{"formula": "Ba6Ni5O15", "sg": "R32", "case": "+1% biaxial strain in the (10-10) plane", "xc": "DFT (r2SCAN)", "cell length c [Å]": 12.86, "density ρ [g cm⁻³]": 6.143, "mean NN distance [Å]": 2.043, "shortest Ni–X distance (X in the first shell) [Å]": 1.838, "longest Ni–X distance (X = first-shell neighbor) [Å]": 2.165, "ε⊥ (normal to the (10-10) plane) [%]": -0.767, "measured": "unstrained Ba6Ni5O15 (R32): a = 9.889, c = 12.867 Å (single crystal, single-crystal X-ray diffraction)"}
{"formula": "ordered HgSe0.75Te0.25", "sg": "R3m", "xc": "DFT (PBEsol)", "ΔHf [eV/atom]": -0.2}